Computed values

crystal; symmetry; system; functional; remark; result; measured
O'3-NaNiO2; C2/m, monoclinic; -; DFT-PBEsol; -; "density of states within about 0.2 eV of the Fermi level 0.183 states/eV per atom; mean Fermi velocity 1.378 10⁵ m/s; largest spin moment on one atom 0.690 μB"; ordered moment 1 μB (monoclinic Jahn-Teller distorted layered structure, powder, for Ni, neutron diffraction)
AlSb; -; (100) surface slab, about 14 Å thick, with P for the outermost Sb; r²SCAN+rVV10; doubtful; density of states within about 0.2 eV of the Fermi level 0.524 states/eV per atom; -
(100) PdNiInSb surface; Pmn21, orthorhombic; 7.3 Å film; DFT-r2SCAN; -; density of states within about 0.2 eV of the Fermi level 0.416 states/eV per atom; -
(110) TiSiGe surface; F222, orthorhombic; 6.3 Å film; DFT-PBE; -; density of states within about 0.2 eV of the Fermi level 0.495 states/eV per atom; -
(010) h-TiAl2 surface; -; 6.0 Å film; DFT-PBEsol; -; density of states within about 0.2 eV of the Fermi level 0.425 states/eV per atom; -
(001) FeSi-type AuBe surface; -; 9.3 Å film; AM05; -; density of states within about 0.2 eV of the Fermi level 0.346 states/eV per atom; -
TaSi2; I4/mmm; (001) surface, 4.1 Å film; RPBE; -; density of states within about 0.2 eV of the Fermi level 0.768 states/eV per atom; -
Al2Cu; -; (100) surface slab, about 13 Å thick, with Ir for the outermost Cu; DFT-PBEsol; -; density of states within about 0.2 eV of the Fermi level 0.387 states/eV per atom; -
(10-10) HfN surface; P63/mmc, hexagonal; 10.8 Å film; DFT-r2SCAN; -; density of states within about 0.2 eV of the Fermi level 0.358 states/eV per atom; -
InGaSbBi; R3m, rhombohedral; -; WC; -; density of states within about 0.2 eV of the Fermi level 0.100 states/eV per atom; -
(10-11) PdNi4 surface; R-3m, rhombohedral; 8.8 Å film; DFT-PBEsol; -; "density of states within about 0.2 eV of the Fermi level 1.601 states/eV per atom; spin polarisation near the Fermi level -74.75 %; largest spin moment on one atom 0.824 μB"; -
BaAg2As2; I4/mmm, tetragonal; -; DFT-PBE; -; density of states within about 0.2 eV of the Fermi level 0.379 states/eV per atom; -
TiAg3; Pm-3m, cubic; -; DFT (LDA); -; "density of states within about 0.2 eV of the Fermi level 1.412 states/eV per atom; spin polarisation near the Fermi level 52.77 %; largest spin moment on one atom 1.420 μB"; -
TaWO4; Cmmm; (010) surface, 14.2 Å film; PW91; -; density of states within about 0.2 eV of the Fermi level 0.511 states/eV per atom; -
(111) fluorite-type NiSi2 surface; -; 15.6 Å film; DFT (LDA); -; density of states within about 0.2 eV of the Fermi level 0.327 states/eV per atom; -
(100) TiGeSb surface; P4/nmm, tetragonal; 7.4 Å film; DFT-PBE; -; density of states within about 0.2 eV of the Fermi level 0.738 states/eV per atom; -
MgAl2; -; (11-20) surface slab, about 7 Å thick ({110} on the underlying cubic axes), with Cd for the outermost Al; PW91; doubtful; density of states within about 0.2 eV of the Fermi level 0.284 states/eV per atom; -
Sr2AuC; Cmcm; -; DFT-PBEsol; -; density of states within about 0.2 eV of the Fermi level 0.697 states/eV per atom; -
3R-NbS2; -; 2D slab, 3 layers; RPBE; -; density of states within about 0.2 eV of the Fermi level 0.858 states/eV per atom; -
(11-20) NiAl2 surface; P-3m1, trigonal; 4.2 Å film; DFT-PBE; -; density of states within about 0.2 eV of the Fermi level 0.585 states/eV per atom; -
(010) MoPAs surface; Cmc21, orthorhombic; 11.6 Å film; RPBE; -; density of states within about 0.2 eV of the Fermi level 0.336 states/eV per atom; -
(110) TiCoCuAl surface; P4mm, tetragonal; 7.9 Å film; DFT-PBE; -; density of states within about 0.2 eV of the Fermi level 0.735 states/eV per atom; -
Ba2InBi; Amm2; (110) surface, 5.4 Å film; revPBE; -; density of states within about 0.2 eV of the Fermi level 0.749 states/eV per atom; -
TaSeTe; R3m; -; optB88-vdW; -; "density of states within about 0.2 eV of the Fermi level 0.828 states/eV per atom; mean Fermi velocity 2.686 10⁵ m/s"; -
Pd3P; Pnma; (010) surface, 3.7 Å film; DFT-r2SCAN; -; density of states within about 0.2 eV of the Fermi level 0.743 states/eV per atom; -
PtNiGe2; P21/c; (010) surface, 5.9 Å film; DFT-PBEsol; -; density of states within about 0.2 eV of the Fermi level 0.390 states/eV per atom; -
Ti3CN2; I4/mmm; (001) surface, 12.7 Å film; DFT (LDA); -; density of states within about 0.2 eV of the Fermi level 0.358 states/eV per atom; -
TiMo5; P2/m; (100) surface, 8.3 Å film; DFT-PBE; -; density of states within about 0.2 eV of the Fermi level 0.993 states/eV per atom; -
(010) VW2CN2 surface; Amm2, orthorhombic; 8.5 Å film; r²SCAN+rVV10; -; density of states within about 0.2 eV of the Fermi level 0.433 states/eV per atom; -
(11-20) Hf2Zr2N3 surface; R3m, rhombohedral; 8.1 Å film; DFT-PBE; -; density of states within about 0.2 eV of the Fermi level 0.598 states/eV per atom; -
MnS2; Pa-3; (001) surface, 5.5 Å film; DFT-PBE; doubtful; "density of states within about 0.2 eV of the Fermi level 0.173 states/eV per atom; spin polarisation near the Fermi level -99.38 %"; -
Ag2CuSn; Pmn21, orthorhombic; -; DFT (LDA); -; density of states within about 0.2 eV of the Fermi level 0.248 states/eV per atom; -